Relaxed structures from a DFT study of Ir on B's site in BN (F-43m)

They can include metastable forms and reference structures, such as a clean host or a free molecule. Learned potentials proposed many of the starting structures, and made any amorphous part.

A periodic cell (B63IrN64, charge -1, net moment 3 μB), relaxed in HSE06:
128
Lattice="-7.2194 0 7.2194 0 7.2194 7.2194 -7.2194 7.2194 0" pbc="T T T"
N -2.706 2.706 2.705
N -4.513 4.512 2.705
N -6.32 6.319 2.716
N -8.118 8.118 2.715
B -3.61 3.609 3.61
B -5.417 5.416 3.611
B -7.219 7.219 3.612
B -9.021 9.021 3.611
B -5.409 9.029 3.62
N -4.513 2.706 4.511
N -6.316 4.513 4.512
N -2.707 4.512 4.511
N -8.123 6.315 4.515
N -4.513 6.316 4.512
N -9.925 8.122 4.512
N -6.316 8.122 4.515
N -8.122 9.925 4.512
B -5.417 3.61 5.418
B -7.219 5.413 5.415
B -3.611 5.416 5.418
B -9.025 7.219 5.415
B -5.414 7.219 5.415
B -10.828 9.021 5.418
B -7.219 9.024 5.415
B -9.022 10.827 5.418
N -6.32 2.716 6.319
N -8.123 4.515 6.315
N -4.513 4.513 6.315
N -9.924 6.315 6.315
N -6.318 6.317 6.317
N -2.717 6.319 6.319
N -11.722 8.118 6.319
N -8.121 8.121 6.317
N -4.515 8.122 6.315
N -9.925 9.925 6.315
N -6.316 9.923 6.315
N -8.119 11.721 6.319
B -7.219 3.61 7.221
B -9.025 5.413 7.22
B -5.414 5.413 7.221
B -10.829 7.219 7.22
B -7.219 7.219 7.22
B -3.61 7.219 7.22
Ir -0.001 7.218 7.216
B -9.025 9.024 7.22
B -5.414 9.024 7.22
B -12.599 9.059 7.249
B -10.829 10.829 7.224
B -7.22 10.828 7.22
B -9.059 12.598 7.249
N -8.119 2.716 8.117
N -9.926 4.513 8.121
N -6.316 4.515 8.122
N -11.723 6.319 8.117
N -8.121 6.317 8.12
N -4.515 6.315 8.122
N -9.923 8.122 8.122
N -6.317 8.121 8.12
N -2.716 8.118 8.117
N -8.123 9.923 8.122
N -4.513 9.925 8.121
N -11.697 9.96 8.124
N -9.96 11.697 8.124
N -6.32 11.722 8.117
N -13.338 8.32 8.323
N -8.32 13.337 8.322
B -9.021 3.61 9.022
B -10.828 5.417 9.022
B -7.219 5.413 9.026
B -9.025 7.219 9.026
B -5.414 7.219 9.026
B -10.82 9.029 9.031
B -7.219 9.024 9.026
B -3.611 9.021 9.022
B -12.628 10.838 9.031
B -9.03 10.819 9.031
B -5.417 10.827 9.022
B -10.838 12.627 9.031
B -12.598 7.248 9.062
B -14.409 9.06 9.062
B -7.249 12.597 9.062
B -9.06 14.409 9.062
N -8.123 4.513 9.924
N -9.926 6.315 9.924
N -6.315 6.315 9.922
N -8.123 8.123 9.922
N -4.513 8.122 9.924
N -9.927 9.926 9.927
N -6.316 9.925 9.925
N -11.731 11.731 9.927
N -11.696 8.124 9.96
N -13.533 9.961 9.961
N -8.124 11.696 9.96
N -9.961 13.533 9.96
B -9.021 5.417 10.829
B -10.829 7.224 10.83
B -7.219 7.219 10.829
B -9.03 9.03 10.821
B -5.417 9.021 10.829
B -14.433 10.828 10.83
B -10.829 10.828 10.83
B -7.225 10.829 10.83
B -12.628 12.627 10.821
B -9.03 12.627 10.839
B -10.829 14.433 10.83
N -8.119 6.319 11.721
N -9.96 8.124 11.696
N -6.32 8.118 11.721
N -11.731 9.927 11.73
N -8.124 9.96 11.696
N -13.534 11.697 11.696
N -9.927 11.73 11.73
N -11.698 13.533 11.696
B -9.06 7.249 12.599
B -10.838 9.03 12.629
B -7.25 9.06 12.599
B -12.628 10.82 12.629
B -9.03 10.837 12.629
B -14.408 12.597 12.599
B -10.82 12.627 12.629
B -12.598 14.408 12.599
N -8.322 8.322 13.337
N -13.336 13.335 13.337
N -9.961 9.961 13.533
N -11.697 11.696 13.533
B -9.061 9.061 14.407
B -10.829 10.828 14.432
B -12.597 12.596 14.408

A periodic cell (B63IrN64, charge -2, net moment 2 μB), relaxed in HSE06 with forces of up to 0.19 eV/Å left:
128
Lattice="-7.2194 0 7.2194 0 7.2194 7.2194 -7.2194 7.2194 0" pbc="T T T"
N -2.707 2.706 2.708
N -4.513 4.512 2.708
N -6.32 6.32 2.715
N -8.118 8.117 2.714
B -3.61 3.609 3.612
B -5.42 5.42 3.609
B -7.219 7.219 3.606
B -9.018 9.017 3.609
N -4.513 2.705 4.514
N -6.317 4.514 4.512
N -2.706 4.513 4.515
N -8.123 6.315 4.514
N -4.514 6.317 4.512
N -9.924 8.121 4.512
N -6.316 8.122 4.514
N -8.122 9.923 4.512
B -5.421 3.61 5.421
B -7.221 5.413 5.414
B -3.609 5.421 5.421
B -9.026 7.217 5.414
B -5.413 7.221 5.414
B -10.829 9.017 5.421
B -7.217 9.025 5.414
B -9.018 10.828 5.421
N -6.322 2.722 6.32
N -8.124 4.516 6.316
N -4.514 4.514 6.316
N -9.922 6.314 6.316
N -6.318 6.318 6.318
N -2.72 6.322 6.32
N -11.718 8.116 6.32
N -8.121 8.12 6.318
N -4.516 8.123 6.316
N -9.925 9.924 6.316
N -6.315 9.921 6.316
N -8.117 11.716 6.32
B -7.222 3.609 7.224
B -9.026 5.412 7.222
B -5.413 5.413 7.223
B -10.83 7.216 7.223
B -7.219 7.219 7.222
B -3.609 7.222 7.223
B -9.025 9.024 7.223
B -5.412 9.025 7.222
B -10.829 10.828 7.227
B -7.216 10.828 7.224
B -12.612 9.047 7.252
B -9.046 12.61 7.253
N -8.121 2.725 8.122
N -9.924 4.514 8.125
N -6.316 4.517 8.124
N -11.715 6.317 8.122
N -8.12 6.318 8.122
N -4.517 6.316 8.124
N -9.922 8.122 8.124
N -6.318 8.12 8.122
N -2.724 8.12 8.122
N -8.123 9.921 8.124
N -4.514 9.923 8.125
N -11.699 9.958 8.124
N -9.959 11.699 8.124
N -6.317 11.712 8.122
N -13.353 8.309 8.309
N -8.306 13.346 8.311
B -9.019 3.613 9.023
B -10.827 5.42 9.023
B -7.219 5.413 9.03
B -12.619 7.246 9.037
B -9.025 7.22 9.03
B -5.413 7.218 9.03
B -14.413 9.04 9.038
B -10.825 9.028 9.032
B -7.22 9.025 9.03
B -3.612 9.018 9.023
B -12.63 10.833 9.032
B -9.028 10.824 9.032
B -5.42 10.825 9.023
B -10.833 12.629 9.031
B -7.245 12.616 9.038
B -9.039 14.411 9.037
N -8.122 4.514 9.928
N -9.924 6.316 9.928
N -6.316 6.315 9.925
N -8.123 8.122 9.925
N -4.514 8.121 9.928
N -9.928 9.927 9.925
N -6.317 9.923 9.928
N -11.73 11.729 9.925
N -11.702 8.123 9.955
N -13.535 9.956 9.956
N -8.124 11.7 9.957
N -9.956 13.533 9.956
B -9.018 5.421 10.834
B -10.833 7.229 10.827
B -7.219 7.219 10.837
B -12.629 9.029 10.833
B -9.032 9.032 10.824
B -5.421 9.017 10.834
B -14.428 10.824 10.827
B -10.829 10.828 10.83
B -7.23 10.832 10.827
B -12.626 12.625 10.824
B -9.029 12.628 10.834
B -10.825 14.428 10.828
N -8.118 6.321 11.724
N -9.966 8.126 11.692
N -6.321 8.117 11.724
N -11.731 9.926 11.729
N -8.126 9.966 11.691
N -13.532 11.691 11.691
N -9.927 11.731 11.729
N -11.692 13.531 11.692
B -9.057 7.261 12.615
B -10.835 9.036 12.632
B -7.26 9.059 12.614
B -12.622 10.822 12.632
B -9.036 10.835 12.632
B -14.397 12.598 12.615
B -10.822 12.621 12.632
B -12.601 14.396 12.615
N -8.365 8.37 13.337
N -13.293 13.287 13.337
N -9.973 9.972 13.539
N -11.685 11.685 13.539
Ir -7.217 7.221 14.344
B -9.05 9.052 14.423
B -10.829 10.828 14.43
B -12.607 12.605 14.423

A periodic cell (B63IrN64, charge -4), relaxed in HSE06:
128
Lattice="-7.2194 0 7.2194 0 7.2194 7.2194 -7.2194 7.2194 0" pbc="T T T"
N -2.706 2.705 2.703
N -4.514 4.513 2.703
N -6.319 6.318 2.728
N -8.12 8.119 2.728
B -3.61 3.609 3.609
B -5.425 5.424 3.61
B -7.219 7.219 3.607
B -9.014 9.014 3.609
N -4.513 2.705 4.511
N -6.317 4.514 4.512
N -2.706 4.513 4.511
N -8.123 6.315 4.516
N -4.514 6.316 4.512
N -9.924 8.121 4.512
N -6.315 8.123 4.516
N -8.121 9.924 4.512
B -5.424 3.609 5.426
B -7.223 5.41 5.411
B -3.61 5.423 5.426
B -9.028 7.216 5.411
B -5.41 7.222 5.411
B -10.829 9.014 5.426
B -7.216 9.028 5.411
B -9.015 10.828 5.426
N -6.317 2.732 6.318
N -8.124 4.516 6.314
N -4.514 4.513 6.316
N -9.922 6.315 6.314
N -6.318 6.317 6.317
N -2.733 6.317 6.318
N -11.706 8.121 6.318
N -8.121 8.12 6.317
N -4.517 8.123 6.314
N -9.925 9.925 6.316
N -6.315 9.921 6.314
N -8.121 11.705 6.318
B -7.219 3.606 7.22
B -9.028 5.41 7.216
B -5.41 5.41 7.224
B -10.832 7.22 7.22
B -7.219 7.219 7.22
B -3.607 7.218 7.22
B -12.643 9.014 7.24
B -9.029 9.028 7.223
B -5.411 9.027 7.217
B -10.829 10.829 7.234
B -7.22 10.832 7.22
B -9.014 12.643 7.24
N -8.118 2.729 8.119
N -9.924 4.514 8.12
N -6.315 4.517 8.123
N -11.709 6.32 8.119
N -8.12 6.317 8.119
N -4.517 6.314 8.123
N -9.921 8.123 8.123
N -6.318 8.12 8.119
N -2.729 8.117 8.119
N -8.124 9.921 8.123
N -4.514 9.924 8.12
N -11.694 9.962 8.123
N -9.963 11.695 8.123
N -6.321 11.708 8.119
N -13.317 8.342 8.348
N -8.34 13.316 8.347
B -9.014 3.61 9.015
B -10.828 5.425 9.015
B -7.215 5.41 9.029
B -12.644 7.239 9.016
B -9.028 7.223 9.029
B -5.41 7.215 9.029
B -14.42 9.013 9.016
B -10.831 9.031 9.034
B -7.223 9.028 9.029
B -3.611 9.013 9.015
B -12.626 10.826 9.034
B -9.031 10.831 9.034
B -5.425 10.827 9.015
B -10.827 12.626 9.034
B -7.238 12.644 9.016
B -9.014 14.418 9.017
N -8.122 4.513 9.923
N -9.925 6.316 9.923
N -6.315 6.314 9.92
N -8.124 8.124 9.92
N -4.513 8.121 9.923
N -9.927 9.927 9.927
N -6.317 9.925 9.923
N -11.731 11.73 9.927
N -11.693 8.124 9.964
N -13.534 9.964 9.965
N -8.124 11.693 9.965
N -9.965 13.533 9.964
B -9.014 5.424 10.828
B -10.829 7.236 10.831
B -7.219 7.219 10.832
B -12.626 9.032 10.828
B -9.031 9.031 10.834
B -5.425 9.013 10.828
B -14.42 10.829 10.831
B -10.829 10.828 10.831
B -7.238 10.829 10.831
B -12.627 12.626 10.834
B -9.032 12.625 10.828
B -10.829 14.421 10.831
N -8.12 6.318 11.704
N -9.964 8.122 11.693
N -6.318 8.12 11.704
N -11.73 9.927 11.73
N -8.123 9.964 11.692
N -13.535 11.693 11.692
N -9.928 11.73 11.73
N -11.693 13.535 11.693
B -9.012 7.236 12.648
B -10.826 9.031 12.629
B -12.626 10.832 12.629
B -9.032 10.825 12.628
B -14.422 12.647 12.649
B -10.832 12.625 12.629
B -12.647 14.421 12.649
B -7.235 9.009 12.651
N -8.352 8.351 13.313
N -13.307 13.304 13.312
N -9.967 9.966 13.534
N -11.691 11.691 13.534
Ir -7.217 7.218 14.419
B -9.009 9.009 14.424
B -10.829 10.829 14.418
B -12.65 12.649 14.424

A periodic cell (B63IrN64, charge -3, net moment 1 μB), relaxed in HSE06:
128
Lattice="-7.2194 0 7.2194 0 7.2194 7.2194 -7.2194 7.2194 0" pbc="T T T"
N -2.707 2.705 2.706
N -4.514 4.511 2.706
N -6.319 6.319 2.719
N -8.119 8.119 2.719
B -3.61 3.609 3.611
B -5.421 5.423 3.609
B -7.218 7.219 3.605
B -9.015 9.016 3.608
N -4.514 2.705 4.513
N -6.317 4.513 4.512
N -2.707 4.511 4.513
N -8.123 6.314 4.514
N -4.515 6.315 4.511
N -9.925 8.121 4.512
N -6.315 8.123 4.514
N -8.123 9.922 4.511
B -5.422 3.607 5.424
B -7.222 5.411 5.413
B -3.612 5.423 5.423
B -9.027 7.216 5.413
B -5.411 7.221 5.412
B -10.831 9.016 5.424
B -7.217 9.027 5.412
B -9.016 10.826 5.423
N -6.32 2.723 6.319
N -8.124 4.515 6.315
N -4.515 4.511 6.316
N -9.923 6.314 6.315
N -6.318 6.316 6.317
N -2.732 6.315 6.319
N -11.717 8.118 6.319
N -8.121 8.12 6.317
N -4.516 8.123 6.314
N -9.927 9.923 6.316
N -6.315 9.921 6.314
N -8.123 11.705 6.319
B -7.222 3.606 7.224
B -9.028 5.41 7.221
B -5.411 5.41 7.223
B -10.833 7.216 7.224
B -7.22 7.218 7.221
B -3.607 7.218 7.219
B -9.028 9.026 7.223
B -5.412 9.026 7.218
B -10.826 10.831 7.231
B -7.22 10.831 7.219
B -9.02 12.636 7.237
B -12.617 9.042 7.259
N -8.12 2.728 8.123
N -9.925 4.513 8.123
N -6.315 4.515 8.124
N -11.712 6.318 8.122
N -8.121 6.317 8.121
N -4.516 6.314 8.124
N -9.923 8.123 8.123
N -6.318 8.12 8.121
N -2.724 8.119 8.12
N -8.124 9.921 8.124
N -4.515 9.922 8.124
N -11.695 9.962 8.122
N -9.958 11.7 8.121
N -6.319 11.712 8.121
N -13.33 8.332 8.333
N -8.312 13.34 8.322
B -9.016 3.611 9.02
B -10.828 5.423 9.019
B -7.218 5.41 9.03
B -12.632 7.247 9.024
B -9.028 7.22 9.03
B -5.412 7.215 9.029
B -14.411 9.029 9.026
B -10.83 9.028 9.035
B -7.223 9.025 9.029
B -3.611 9.015 9.019
B -12.629 10.828 9.035
B -9.032 10.828 9.031
B -5.422 10.826 9.019
B -10.829 12.625 9.03
B -7.244 12.627 9.031
B -9.03 14.411 9.032
N -8.123 4.511 9.924
N -9.927 6.315 9.924
N -6.315 6.314 9.922
N -8.124 8.123 9.922
N -4.514 8.12 9.927
N -9.927 9.927 9.926
N -6.317 9.923 9.927
N -11.73 11.73 9.926
N -11.696 8.121 9.962
N -13.536 9.962 9.963
N -8.122 11.699 9.958
N -9.958 13.535 9.957
B -9.015 5.423 10.826
B -10.828 7.233 10.832
B -7.223 7.215 10.835
B -12.626 9.031 10.829
B -9.037 9.026 10.831
B -5.423 9.014 10.835
B -14.424 10.829 10.833
B -10.83 10.827 10.831
B -7.233 10.832 10.827
B -12.632 12.62 10.831
B -9.03 12.626 10.83
B -10.826 14.425 10.828
N -8.122 6.316 11.7
N -9.964 8.12 11.694
N -6.321 8.117 11.722
N -11.731 9.926 11.73
N -8.126 9.967 11.69
N -13.537 11.694 11.694
N -9.927 11.731 11.729
N -11.692 13.531 11.692
B -10.828 9.03 12.626
B -7.26 9.056 12.618
B -12.628 10.83 12.627
B -9.037 10.83 12.631
B -10.827 12.62 12.632
B -12.605 14.396 12.618
B -9.001 7.231 12.657
B -14.428 12.653 12.656
N -8.359 8.376 13.324
N -13.29 13.297 13.327
N -9.972 9.97 13.538
N -11.688 11.687 13.538
Ir -7.231 7.211 14.364
B -9.031 9.041 14.421
B -10.83 10.828 14.425
B -12.62 12.626 14.422

A periodic cell (B63IrN64, charge +2), relaxed in DD-RSH-CAM:
128
Lattice="-7.2194 0 7.2194 0 7.2194 7.2194 -7.2194 7.2194 0" pbc="T T T"
Ir -7.224 7.216 0.021
B -1.817 3.616 1.81
B -3.604 5.403 1.81
B -0.007 1.87 1.867
B -5.35 7.212 1.867
N -2.712 2.705 2.703
N -4.515 4.508 2.703
N -6.323 6.315 2.704
N -8.123 8.117 2.704
B -1.817 1.81 3.616
B -3.613 3.607 3.607
B -0.009 3.608 3.609
B -9.031 5.408 3.626
B -5.41 5.403 3.616
B -1.816 5.404 3.597
B -7.223 7.216 3.62
B -3.612 7.21 3.608
B -5.416 9.024 3.626
N -4.515 2.705 4.506
N -6.319 4.509 4.508
N -2.712 4.508 4.506
N -8.126 6.314 4.509
N -4.516 6.312 4.507
N -9.93 8.121 4.508
N -6.321 8.118 4.509
N -8.127 9.923 4.508
B -0.008 5.351 5.348
B -1.869 7.211 5.349
B -3.604 1.81 5.403
B -9.03 3.622 5.411
B -5.411 3.615 5.403
B -1.816 3.597 5.404
B -10.817 5.409 5.411
B -7.22 5.414 5.415
B -3.623 5.403 5.404
B -9.025 7.219 5.415
B -5.421 7.213 5.415
B -7.226 9.018 5.415
B -3.629 9.024 5.411
B -5.416 10.81 5.41
N -6.322 2.707 6.313
N -8.125 4.511 6.313
N -4.517 4.509 6.31
N -9.928 6.314 6.312
N -6.321 6.314 6.312
N -2.715 6.315 6.312
N -11.732 8.118 6.312
N -8.126 8.119 6.312
N -4.518 8.118 6.312
N -9.93 9.923 6.31
N -6.321 9.921 6.312
N -8.124 11.725 6.313
B -5.354 1.866 7.207
B -7.223 3.62 7.216
B -3.614 3.607 7.208
B -1.873 5.347 7.207
B -9.025 5.414 7.22
B -5.421 5.414 7.214
B -10.819 7.217 7.216
B -7.224 7.216 7.216
B -3.628 7.216 7.216
B -9.025 9.018 7.214
B -5.422 9.018 7.22
B -1.873 9.085 7.215
B -7.224 10.812 7.216
B -3.614 10.826 7.22
B -5.354 12.567 7.215
N -8.124 2.707 8.115
N -9.93 4.509 8.118
N -6.321 4.511 8.117
N -11.732 6.315 8.115
N -8.125 6.314 8.117
N -4.518 6.314 8.117
N -9.928 8.119 8.117
N -6.321 8.118 8.116
N -2.715 8.117 8.115
N -11.711 9.948 8.124
N -8.126 9.921 8.117
N -4.516 9.923 8.118
N -9.955 11.704 8.124
N -6.323 11.725 8.115
N -13.38 8.277 8.272
N -8.285 13.375 8.272
B -5.416 3.625 9.025
B -7.226 5.414 9.019
B -3.632 5.409 9.025
B -9.025 7.213 9.019
B -5.422 7.219 9.018
B -10.814 9.023 9.025
B -7.22 9.018 9.018
B -3.623 9.029 9.029
B -9.031 10.807 9.025
B -5.411 10.817 9.029
B -1.877 7.221 9.086
B -7.221 12.562 9.087
N -8.127 4.509 9.921
N -9.93 6.312 9.921
N -6.321 6.314 9.92
N -11.71 8.123 9.947
N -8.126 8.119 9.92
N -4.516 8.12 9.921
N -13.536 9.949 9.947
N -9.93 9.923 9.923
N -6.319 9.923 9.921
N -11.736 11.729 9.923
N -8.13 11.703 9.947
N -9.956 13.529 9.947
B -5.416 5.409 10.81
B -7.223 7.216 10.812
B -3.615 7.223 10.828
B -9.03 9.023 10.811
B -5.411 9.028 10.817
B -10.833 10.826 10.828
B -7.218 10.824 10.828
N -8.125 6.314 11.722
N -9.951 8.123 11.706
N -6.322 8.118 11.722
N -11.735 9.924 11.729
N -8.13 9.944 11.706
N -13.536 11.707 11.706
N -9.93 11.728 11.729
N -11.714 13.528 11.705
B -5.358 7.221 12.568
B -7.22 9.081 12.568
N -8.27 8.262 13.384
N -13.395 13.389 13.383
N -9.953 9.945 13.53
N -11.713 11.706 13.53

A periodic cell (B63IrN64, charge +1, net moment 1 μB), relaxed in DD-RSH-CAM with forces of up to 0.14 eV/Å left:
128
Lattice="-7.2194 0 7.2194 0 7.2194 7.2194 -7.2194 7.2194 0" pbc="T T T"
B -3.608 3.609 0.004
B -3.618 1.809 1.816
B -5.409 3.6 1.816
B -1.809 3.62 1.816
B -3.6 5.41 1.816
N -2.708 2.709 2.712
N -4.509 4.511 2.712
N -6.317 6.318 2.707
N -8.119 8.121 2.708
B -5.412 1.807 3.617
B -1.807 1.808 3.617
B -7.218 3.615 3.608
B -3.609 3.61 3.615
B -9.024 5.414 3.62
B -5.41 5.411 3.616
B -1.806 5.413 3.617
B -10.822 7.22 3.608
B -7.218 7.219 3.616
B -3.613 7.219 3.608
B -5.413 9.025 3.619
B -7.218 10.824 3.607
N -4.512 2.707 4.516
N -6.316 4.514 4.512
N -2.706 4.513 4.517
N -8.12 6.318 4.512
N -4.513 6.317 4.512
N -9.924 8.122 4.513
N -6.316 8.121 4.512
N -8.121 9.925 4.512
B -9.033 3.629 5.413
B -5.412 3.617 5.413
B -10.808 5.405 5.414
B -7.218 5.418 5.418
B -3.615 5.413 5.413
B -9.02 7.22 5.418
B -5.416 7.219 5.418
B -10.821 9.026 5.413
B -7.219 9.021 5.418
B -3.628 9.035 5.414
B -9.025 10.822 5.413
B -5.403 10.809 5.413
N -6.323 2.715 6.321
N -8.122 4.517 6.317
N -4.513 4.514 6.315
N -9.921 6.315 6.317
N -6.317 6.318 6.318
N -2.712 6.325 6.321
N -11.724 8.114 6.321
N -8.119 8.121 6.318
N -4.515 8.123 6.317
N -9.924 9.924 6.316
N -6.314 9.922 6.317
N -8.113 11.724 6.32
B -9.095 1.879 7.217
B -7.223 3.623 7.225
B -3.609 3.61 7.216
B -9.021 5.417 7.226
B -5.416 5.418 7.221
B -10.816 7.214 7.225
B -7.218 7.219 7.223
B -3.62 7.224 7.225
B -9.02 9.021 7.221
B -5.415 9.022 7.226
B -12.584 9.074 7.226
B -7.213 10.816 7.225
B -9.072 12.583 7.226
N -8.125 2.721 8.124
N -9.924 4.514 8.128
N -6.317 4.517 8.124
N -11.719 6.312 8.123
N -8.12 6.318 8.125
N -4.515 6.318 8.124
N -9.922 8.121 8.124
N -6.317 8.121 8.125
N -2.718 8.126 8.123
N -11.708 9.949 8.124
N -8.12 9.922 8.124
N -4.513 9.925 8.128
N -9.948 11.709 8.124
N -6.311 11.718 8.123
N -13.398 8.262 8.259
N -8.257 13.397 8.257
B -5.412 3.622 9.028
B -7.221 5.418 9.029
B -3.621 5.413 9.027
B -9.02 7.217 9.029
B -5.417 7.222 9.029
B -10.816 9.025 9.027
B -7.216 9.021 9.029
B -9.024 10.816 9.027
B -7.217 1.852 9.068
B -12.586 7.221 9.068
B -1.849 7.218 9.067
B -7.221 12.586 9.068
N -8.122 4.517 9.933
N -9.922 6.316 9.933
N -6.316 6.318 9.93
N -11.712 8.123 9.943
N -8.12 8.121 9.93
N -4.515 8.123 9.933
N -13.534 9.945 9.943
N -9.926 9.927 9.922
N -6.315 9.923 9.933
N -11.73 11.73 9.922
N -8.122 11.713 9.943
N -9.944 13.535 9.942
B -5.407 5.407 10.814
B -7.218 7.219 10.833
B -9.03 9.032 10.814
B -10.828 10.829 10.827
N -8.112 6.325 11.748
N -9.959 8.131 11.7
N -6.324 8.114 11.748
N -11.732 9.925 11.726
N -8.129 9.962 11.7
N -13.526 11.696 11.699
N -9.924 11.733 11.726
N -11.696 13.527 11.7
B -9.093 7.249 12.588
B -7.248 9.097 12.588
B -14.407 12.561 12.587
B -12.562 14.409 12.588
N -8.336 8.341 13.385
N -13.32 13.317 13.385
N -9.965 9.967 13.536
N -11.69 11.691 13.536
Ir -7.219 7.219 14.35
B -12.56 12.559 14.436

A periodic cell (B63IrN64, net moment 2 μB), relaxed in DD-RSH-CAM with forces of up to 0.10 eV/Å left:
128
Lattice="-7.2194 0 7.2194 0 7.2194 7.2194 -7.2194 7.2194 0" pbc="T T T"
B -3.61 3.609 0.001
N -2.707 2.707 2.705
N -4.512 4.512 2.705
N -6.324 6.323 2.695
N -8.115 8.114 2.695
B -5.417 1.802 3.616
B -1.803 1.802 3.605
B -3.609 3.609 3.61
B -9.029 5.409 3.62
B -5.416 5.416 3.605
B -1.802 5.417 3.617
B -7.22 7.219 3.604
B -5.41 9.029 3.62
N -4.512 2.707 4.511
N -6.318 4.516 4.506
N -2.707 4.512 4.511
N -8.121 6.317 4.508
N -4.516 6.317 4.506
N -9.922 8.12 4.506
N -6.317 8.121 4.508
N -8.121 9.922 4.506
B -9.032 3.623 5.414
B -5.415 3.617 5.41
B -10.815 5.406 5.414
B -7.219 5.417 5.412
B -3.617 5.415 5.411
B -9.021 7.219 5.412
B -5.417 7.218 5.413
B -10.821 9.023 5.41
B -7.22 9.021 5.412
B -3.624 9.032 5.414
B -9.023 10.821 5.411
B -5.406 10.815 5.414
N -6.319 2.722 6.315
N -8.123 4.517 6.314
N -4.515 4.515 6.311
N -9.921 6.316 6.314
N -6.318 6.318 6.314
N -2.721 6.319 6.316
N -11.716 8.119 6.315
N -8.12 8.12 6.314
N -4.518 8.122 6.314
N -9.924 9.923 6.311
N -6.316 9.92 6.314
N -8.119 11.716 6.316
B -7.219 3.619 7.22
B -3.61 3.609 7.217
B -9.022 5.416 7.223
B -5.416 5.416 7.218
B -10.819 7.219 7.22
B -7.219 7.219 7.22
B -3.62 7.219 7.221
B -9.022 9.022 7.218
B -5.416 9.022 7.223
B -12.576 9.081 7.228
B -7.219 10.818 7.221
B -9.082 12.575 7.23
Ir -7.221 14.435 7.221
N -8.121 2.722 8.12
N -9.924 4.515 8.125
N -6.316 4.517 8.122
N -11.716 6.317 8.12
N -8.12 6.318 8.122
N -4.518 6.315 8.122
N -9.921 8.122 8.122
N -6.318 8.12 8.122
N -2.722 8.12 8.12
N -8.123 9.92 8.122
N -4.514 9.924 8.125
N -11.695 9.962 8.12
N -9.964 11.693 8.12
N -6.318 11.716 8.12
N -13.337 8.321 8.266
N -8.325 13.332 8.273
B -9.023 3.617 9.03
B -5.407 3.623 9.028
B -10.821 5.415 9.03
B -7.219 5.417 9.028
B -3.624 5.407 9.028
B -9.021 7.219 9.028
B -5.417 7.219 9.028
B -10.815 9.031 9.027
B -7.219 9.021 9.028
B -3.617 9.023 9.03
B -9.031 10.814 9.028
B -5.415 10.821 9.03
B -12.584 7.247 9.055
B -14.41 9.074 9.055
B -7.249 12.581 9.056
B -9.075 14.409 9.056
N -8.121 4.516 9.93
N -9.921 6.317 9.93
N -6.317 6.316 9.929
N -8.121 8.121 9.928
N -4.516 8.121 9.93
N -9.927 9.926 9.927
N -6.317 9.921 9.931
N -11.732 11.731 9.927
N -11.703 8.126 9.951
N -13.532 9.955 9.951
N -8.127 11.7 9.953
N -9.957 13.531 9.953
B -10.829 7.224 10.83
B -7.219 7.219 10.837
B -9.029 9.029 10.821
B -14.433 10.829 10.83
B -10.829 10.828 10.83
B -7.224 10.828 10.83
B -12.628 12.628 10.821
B -10.829 14.433 10.83
N -8.114 6.324 11.742
N -9.956 8.128 11.705
N -6.323 8.115 11.742
N -11.732 9.926 11.729
N -8.128 9.956 11.705
N -13.53 11.701 11.705
N -9.927 11.731 11.73
N -11.702 13.53 11.705
B -9.075 7.249 12.604
B -7.25 9.075 12.604
B -14.407 12.582 12.604
B -12.583 14.408 12.605
N -8.323 8.324 13.39
N -13.333 13.335 13.391
N -9.964 9.964 13.537
N -11.693 11.693 13.537
B -9.083 9.083 14.426
B -12.575 12.574 14.426
